formula, space group, case, lab value, functional, volume [Å³ per atom]
ordered Hf0.25Zr0.75O2, "Pmm2, orthorhombic", +0.8% (100) biaxial strain, -, r2SCAN, 11.3
cadmium mercury sulfide (CdHg5S6), "Pm, monoclinic", -0.75% (001) biaxial strain, -, Stillinger-Weber (force field), 24.9
ordered Ta0.5Nb0.5Co3, "Fm-3m, cubic", -, -, MACE-MPA-0 (machine-learned potential), 12.2
barium copper tungsten oxide (Ba2CuWO6), "Fm-3m, cubic", -, Ba2CuWO6 (I4/m): volume 13.37 Å³/atom (diffraction), PBEsol, 13.2
scandium aluminum phosphide (Sc2AlP3), "P-6m2, hexagonal", at 5 gigapascals, -, LDA, 16.6
zirconium niobium nitride (Zr2NbN3), "P-3m1, trigonal", -, -, AM05, 11.4
TiSi2O6, "C2, monoclinic", -1.6% (001) biaxial strain, -, PET-MAD-S 1.6 (machine-learned potential), 14.0
lead bismuth hafnium oxide (PbBi2HfO6), "R3, rhombohedral", -, -, MACE-MPA-0+D3(BJ) (machine-learned potential), 15.7
ferroelectric LiTaO3, R3c, +1.2% biaxial strain in the (0001) plane, unstrained LiTaO3 (R3c): volume 10.56 Å³/atom (diffraction), SevenNet-l3i5+D3(BJ) (machine-learned potential), 10.8
ordered Zr0.5Ti0.5O2, "Cmmm, orthorhombic", -2.4% (100) biaxial strain, -, rigid-ion Morse (force field), 11.3
ZnN4H8Br2, "C2/m, monoclinic", -1% (001) biaxial strain, -, r2SCAN, 10.2
Mn2RuCoGe2, P-6m2, -, -, PET-OMat-S (machine-learned potential), 13.2
cubic ScN, -, -, volume 11.46 Å³/atom (diffraction), LAK, 11.6
ordered HgTe0.5S0.5, "Imma, orthorhombic", -, -, PET-MAD-S 1.6 (machine-learned potential), 38.8
InGaSe2, P-6m2, -, -, MACE-MPA-0+D3(BJ) (machine-learned potential), 27.0
WSnO4, Pnna, +2.4% biaxial strain in the (010) plane, unstrained WSnO4 (Pnna): volume 13.65 Å³/atom (diffraction), r2SCAN, 14.3